{"compound": "Mg(BrO3)2", "space_group": "P2_1", "method": "r²SCAN", "magnetic moment [μB per atom]": 0.00}
{"compound": "Li2Ag2IrO4", "space_group": "P42/m", "method": "r²SCAN", "magnetic moment [μB per atom]": 0.00}
{"compound": "La2CoMnO6", "space_group": "P2_1/c", "method": "HSE", "magnetic moment [μB per atom]": 0.60, "lab value": "saturation moment per atom = 0.568 μB (powder, 5 K, vibrating-sample magnetometry at 5 T)"}
{"compound": "Cs2ThCl6", "space_group": "P-3m1", "method": "r²SCAN", "magnetic moment [μB per atom]": 0.00}
{"compound": "KC4N3", "space_group": "R3m", "method": "r²SCAN+rVV10", "magnetic moment [μB per atom]": 0.00}
{"compound": "Ac2CuGa", "space_group": "Fm-3m", "method": "GGA-PBEsol", "magnetic moment [μB per atom]": 0.00}
{"compound": "ZrSnS4", "space_group": "P2/m", "method": "r²SCAN+rVV10", "magnetic moment [μB per atom]": 0.00}
{"compound": "TiFeAs", "space_group": "P4/nmm", "method": "r²SCAN+rVV10", "magnetic moment [μB per atom]": 0.00}
{"compound": "CaRhF7", "space_group": "P2_1", "method": "r²SCAN", "magnetic moment [μB per atom]": 0.00}
{"compound": "Ba3UN4", "space_group": "Fmm2", "method": "r²SCAN+rVV10", "magnetic moment [μB per atom]": 0.00}
{"compound": "VRh3Ga2", "space_group": "P-3m1", "method": "GGA-PBE", "magnetic moment [μB per atom]": 0.28}
{"compound": "ordered K0.5Na0.5CuO2", "space_group": "Pmmn", "method": "r²SCAN+rVV10", "magnetic moment [μB per atom]": 0.00}
{"compound": "CsCu2As", "space_group": "I4_1/amd", "method": "HSE", "magnetic moment [μB per atom]": 0.00}
{"compound": "Ti4FeCd", "space_group": "P4/mmm", "method": "r²SCAN", "magnetic moment [μB per atom]": 0.00}
{"compound": "UO3", "space_group": "Cmcm", "method": "r²SCAN", "magnetic moment [μB per atom]": 0.00}
{"compound": "Ba3Lu2WO9", "space_group": "P-3m1", "method": "r²SCANh", "magnetic moment [μB per atom]": 0.00}
{"compound": "Rb2CoPtCl6", "space_group": "P4/mmm", "method": "r²SCAN+U+rVV10", "magnetic moment [μB per atom]": 0.00}
{"compound": "scrutinyite-type SnO2", "method": "GGA-PBE", "magnetic moment [μB per atom]": 0.00}
{"compound": "TlAs", "space_group": "P2_12_12_1", "method": "r²SCAN+rVV10", "magnetic moment [μB per atom]": 0.00}
{"compound": "NaNiF4", "space_group": "P21/c", "method": "r²SCAN+U", "remark": "the magnetic order is undecided", "magnetic moment [μB per atom]": 0.17}
{"compound": "ZrMn4ZnGa2", "space_group": "I41/amd", "method": "r²SCAN", "magnetic moment [μB per atom]": 1.53}
{"compound": "KTlMnCl6", "space_group": "I-4", "method": "r²SCAN+U", "magnetic moment [μB per atom]": 0.00}
{"compound": "Ba4CaTl2Sb", "space_group": "I4/mcm", "method": "GGA-PBEsol", "magnetic moment [μB per atom]": 0.00}
{"compound": "CsPbLuF6", "space_group": "P2_1", "method": "GGA-PBE", "magnetic moment [μB per atom]": 0.00}